Crystal & Symmetry & System & measured & Theory & Remark & Result \\
\hline
GeZrO4 & P-4m2 & - & - & r²SCAN & doubtful: it includes the strain energy of another functional's geometry & formation enthalpy -2.5 eV per atom \\
ZrSSe & P3m1 & - & - & PBE+D3(BJ) & - & frequency of the lowest Γ-point optical mode (negative values denote imaginary frequencies) 116.9 cm-1 \\
monoclinic YGaN$_{2}$ & Cm & - & - & PBEsol & - & average volume per atom 14 A^3/atom \\
PdSe2 & P63/mmc & at 3 GPa & PdSe2 (Pbca) at ambient pressure: volume 21.20 Å³/atom (diffraction) & PBEsol & - & average volume per atom 19 A^3/atom \\
tetragonal elemental iron (Fe) & I4/mmm & -1.2% equibiaxial strain in (110) & unstrained Fe (Im-3m): volume 11.78 Å³/atom (298 K, diffraction) & PBEsol & - & average volume per atom 10 A^3/atom \\
monoclinic MnSbSe$_{2}$I & C2/m & (001)-layered antiferromagnetic order & - & PBE & - & magnetization M 0.0 μ_B/atom \\
BiSb$_{3}$SeTe$_{5}$ & - & atomically thin sheet & - & PBEsol & - & cell parameter a 4.218 Å; unit-cell parameter b 7.323 Å; ⟨d$_{NN}$⟩ 2.951 Å; vertical height h between the lowest and highest atoms 7.450 Å \\
tetragonal InLaNb$_{2}$O$_{7}$ & I$\bar{4}$m2 & - & - & LDA & doubtful: it includes the strain energy of another functional's geometry & formation enthalpy -3.0 eV per atom \\
hexagonal TiCo$_{6}$Ge$_{6}$ & P6/mmm & - & - & PBEsol & - & average volume per atom 12 A^3/atom \\
beta-iron monoboride & - & +0.75% strain applied along the [010] axis & unstrained FeB (Pnma): saturation moment per atom 0.56 μB (extrapolated to 0 K) & PBE & - & magnetization M 0.6 μ_B/atom \\
HfSi5N8 & Pm & - & - & GFN1-xTB (tight binding) & - & hole eff. mass (directional harmonic avg.) 2.490 m₀; shear modulus (VRH average) 54.58 GPa; VRH Young's modulus 147.3 GPa; ν (Hill average) 0.349; longitudinal sound speed in the polycrystalline material 7.450 km s⁻¹ \\
L12 Fe3Ga & Pm-3m & +1.5% uniaxial strain along [001] & - & WC & - & magnetization M 1.7 μ_B/atom \\